| formula | symmetry | system | functional | remark | result | experiment |
|---|---|---|---|---|---|---|
| TiN | Fm-3m, #225 | Al on the Ti site, rich limits set by the pure elements or spontaneous vacancies, ignoring other compounds | PBEsol on r²SCAN geometries | not checked against measurements | solution energy (Ti-rich, Al from bulk Al) 0.65 eV; solution energy (N-rich, Al from bulk Al) -1.89 eV | - |
| Ge(100)-(2×1), with one Cl on each dimer atom | - | etch step Cl2(g) → Cl (held as an anion, near the surface but with no covalent bond to it) + Cl (on the site's own Ge and its neighbour Ge), with the surface's Ge-Ge parted (the first reaction of Cl2 near the Ge-Ge back bond of (*Ge)2(*GeCl)GeCl), 1.28 nm² cell | r²SCAN+rVV10 | - | zero-point correction to the adsorption energy before reaction 0.01 eV; zero-point correction to the reaction energy (from the separated reactants to the product) 0.02 eV | - |
| F-doped silicon oxide (SiOF) with 7 at.% F (amorphous Si₃₆F₈O₆₈ model) | - | reaction Si-F + HBr → Si-Br + HF of one molecule with one Si-F bond, at one 1.58 Å bond picked as typical, with the attacked Si bonded to F at 1.58, O at 1.60, O at 1.62 and O at 1.62 Å, and the leaving F to 1 Si | r²SCAN+rVV10 | barely checked against measurements; the glass is a bond-switching model; probably about 0.2 eV too low, to judge by coupled cluster on molecules | transition-state energy (relative to the free gas and the empty glass) 1.62 eV; activation barrier (from the molecule's lowest state beside the bond) 2.04 eV | - |
| a free-standing (100) film of 12 cation layers cut from monoclinic (P21/c) ZrO2 | - | bare | r²SCAN+rVV10 | not checked against measurements | mean bond length in cation layer 1 (counted from the surface, mean of both faces) 2.086 Å; mean bond length in cation layer 2 (counted from the surface, mean of both faces) 2.139 Å; mean bond length in cation layer 3 (counted from the surface, mean of both faces) 2.144 Å; mean bond length in cation layer 4 (counted from the surface, mean of both faces) 2.143 Å; mean bond length in cation layer 5 (counted from the surface, mean of both faces) 2.143 Å; mean bond length in cation layer 6 (counted from the surface, mean of both faces) 2.143 Å | - |
| Sb adatom on freestanding monolayer 1T-HfSe₂ | - | - | rev-vdW-DF2 | its spin or shape changed in this method; not checked against measurements | binding energy of the free neutral atom to the sheet (positive if bound) 0.91 eV | - |
| clean (10-10)-oriented slab of wurtzite ZnO | - | etch step *OH + *OH → *O + H2O(g) (H2O forming from OH and a neighbouring OH; once the site has reacted with 2 HCl), 1.34 nm² cell | RPBE//r²SCAN+rVV10 | not checked against measurements; a better way to the gas may need less; the initial surface may have a lower form | overall barrier (largest rise from any state to a later one, desorption included) 1.72 eV | - |
| ZrHfO₄ | P2₁, #4 | Gd on the Zr site, an ordered alloy, with the pure elements as reservoirs | HSE06 | a hybrid suits this metal reservoir poorly; the guest's 4f shell is frozen; not checked against measurements | formation energy with Fermi level in mid gap 0.98 eV; most stable charge with Fermi level in mid gap -1 e; formation energy with Fermi level at valence band top (charge +1) 2.25 eV; formation energy with Fermi level at valence band top (charge -1) 3.86 eV | - |
| amorphous HfO₂ film between (0001)-oriented ruthenium electrodes | - | Ru atom (bonded to 1 O at 2.17 Å, 9 Ru at 2.62 to 2.75 Å and 1 Hf at 3.57 Å; in the electrode's outer plane) in a stack | PBEsol ΔSCF on r²SCAN geometries | atoms' shifts narrowly missed their lab check; one small model of the interface; the stack has a lower, rebuilt form | difference of the Ru 3d binding energy from that of gaseous RuO4 (the solid's counted from the Fermi level, and the gas's from the vacuum level) -14.79 eV; core-level Ru 3d binding-energy shift (relative to the mean line inside the electrode) -0.21 eV; initial-state part of the Ru 3d shift (relative to the mean line inside the electrode) -0.10 eV; final-state (screening) part of the Ru 3d shift (relative to the mean line inside the electrode) -0.11 eV | - |
| Mo3Si | Pm-3n | - | RPBE on rescaled r²SCAN geometries | - | energy of formation -0.31 eV per atom | formation enthalpy = -122 kJ/mol (molten-electrolyte EMF) |
| isolated Na⁰–Ar⁰ atom pair | - | lowest electronic state found, relative to the separate atoms | scalar-relativistic r²SCAN | not checked against measurements | interaction energy (0.125 Å apart) 10071.3 eV; interaction energy (0.15 Å apart) 7397.9 eV; interaction energy (0.2 Å apart) 4318.7 eV; interaction energy (0.25 Å apart) 2713.8 eV; interaction energy (0.3 Å apart) 1819.4 eV; interaction energy (0.35 Å apart) 1292.2 eV | - |
| two-dimensional GeSe monolayer with the SnS-type lattice | - | at -2% biaxial strain, uniform polarization reversal at fixed lattice | PBEsol | not checked against measurements | switching barrier 10.88 meV per 4-atom cell | - |
| SiF₂ on Si-terminated Mo₅Si₃(110) | - | - | detailed balance with unit sticking on optB88-vdW//rev-vdW-DF2 | the same calculation in rev-vdW-DF2 missed its lab check on binding energies | log10 of the desorption rate constant in s⁻¹ (200 °C) -5.8; log10 of the desorption rate constant in s⁻¹ (300 °C) -1.9; log10 of the desorption rate constant in s⁻¹ (400 °C) 0.8 | - |
| a-Al₂O₃ with 7.2 F/nm² | - | reaction Al(CH3)* + F* + CH4(g) → Al(CH3)2* + HF(g) at a top Al atom (originally bonded to 2 O and 2 F), 1.11 nm² cell | rev-vdW-DF2//r²SCAN+rVV10 | not checked against measurements; a state may be metastable; one patch of a glass that a learned potential made; the surface is metastable, as it has a lower form | reaction energy of the ligand's uptake 2.28 eV | - |
| β-Si₃N₄(0001) covered with NH₂ (6.0 nm⁻²) and NH (6.0 nm⁻²) | - | band of the antisymmetric N-H stretch of hydrogen-bonded NH2 bonded to Hf and Si (one mode per cell) at the reacting site before the step N-HfCl3* + NH3 → N-HfCl2(NH2)* + HCl (earlier: HfCl4 binds at N-H and loses Cl as HCl), 1.5 nm² cell | PBEsol | not checked against measurements; rough, from few k-points | infrared intensity (per cell, summed over both in-plane directions) 350 km/mol | - |
| tetragonal polymorph of Hf₀.₅Zr₀.₅O₂ (P42/nmc) with cerium replacing 6.25% of the host cations | - | clamped to the polar phase's (111) plane at -1% biaxial strain, in its own lowest orientation, one quasi-random Hf15Zr15Ce2O64 cell | r²SCAN+rVV10 | this method missed its lab check | energy relative to the polar Pca21 film 38.4 meV per formula unit | - |
| BH₂Cl* → BH₂* + Cl* on Rh(111) | - | - | rev-vdW-DF2 | this method missed its lab check | activation barrier from the adsorbed reactant 0.43 eV; energy of the transition state relative to the gas-phase reactant -1.85 eV | - |
| vacant O site near the boundary between non-crystalline HfO₂ and non-crystalline SiO₂ | - | 5.4 Å into the amorphous SiO2 from interface 1, total charge 0, reaction: Si-Si + H2 → Si-H + H-Si | r²SCAN+rVV10 + transition-state theory with a kT/h prefactor | one path at one site in one model; the products have a lower arrangement; not checked against measurements | log10 of the zero-point-corrected reverse rate per second (at 125 °C) -7.3; log10 of the zero-point-corrected reverse rate per second (at 400 °C) 1.2 | - |
| the gas-phase dissociation Ge(SH)4⁻ → Ge(SH)3⁻ + SH | - | - | ωB97M-V//ωB97X-D3(BJ) | not checked against measurements | dissociation energy at 0 K 1.24 eV | - |
| AlNi | Pm-3m, #221 | Si on the Al site, rich limits set by the pure elements or spontaneous vacancies, ignoring other compounds | PBEsol on r²SCAN geometries | not checked against measurements | solution energy (Ni-rich, Si from bulk Si) -1.21 eV; solution energy (Al-rich, Si from bulk Si) -0.09 eV | - |
| parallel-stacked bilayer WSi₂N₄ (AbBcBbA BcCaCcB) | - | sites lettered from the bottom, anions in capitals | HSE06 on r²SCAN+rVV10 geometries | not checked against measurements | calculated band gap 2.60 eV | - |
| In-Ga-Zn oxide (amorphous, 5:1:3 metal atomic ratio) | - | In atom (with a share of the trapped electrons; neighbours O at 2.08, 2.22, 2.28 and 2.59 Å; nearest metal In at 2.84 Å; 2.0 Å from the defect) at an O vacancy (charge 0; the missing O was bonded to 3 In and 1 Ga; nearest metals In at 2.0 Å, In at 2.1 Å, In at 2.3 Å, Ga at 2.6 Å and In at 3.5 Å) | r2SCAN | such values missed their lab check, which had only other elements; a learned potential made the glass; it may ionize in a larger cell | quadrupole coupling C_Q of ¹¹⁵In -373 MHz; field-gradient asymmetry η 0.60 | - |
| anatase cell of 8 TiO₂ units with 1 Ga and 1 P occupying Ti positions | - | lowest arrangement found, stress-free | PBEsol | the same calculation in r2SCAN+rVV10 missed its lab check; these methods wrongly put other TiO2 phases below rutile | energy relative to the rutile phase -40.8 meV per formula unit | - |
| SiH₂Cl₂ on Si-precovered (8.8 nm⁻²), Si-terminated C54-TiSi₂(111) | - | 1.36 nm² cell | optB88-vdW//rev-vdW-DF2 | the same calculation in rev-vdW-DF2 missed its lab check on clean surfaces; an adsorbed state may be short-lived; it binds differently on the clean surface | change in adsorption energy from the clean surface (positive if weaker) -0.04 eV | - |
| In-Ga-Zn oxide (amorphous, 1:3:6 metal atomic ratio) | - | O atom (neighbours Zn at 1.88 Å (which has 3 O), Zn at 1.96 Å (4 O), Zn at 2.03 Å (4 O), Zn at 2.08 Å (4 O); 2.53 Å from the defect) with the most spin in its sphere at interstitial H (charge 0; as H on metal; nearest metals Zn at 1.7 Å, Zn at 1.7 Å, Zn at 2.8 Å, Zn at 3.0 Å and Zn at 3.1 Å) | LAK on r²SCAN geometries | a learned potential made the glass; the structure isn't a minimum in HSE06; this form is never the stable one in HSE06 | net s spin on the atom (in its PAW sphere) 0.005 electrons; net p spin on the atom (in its PAW sphere) 0.237 electrons | - |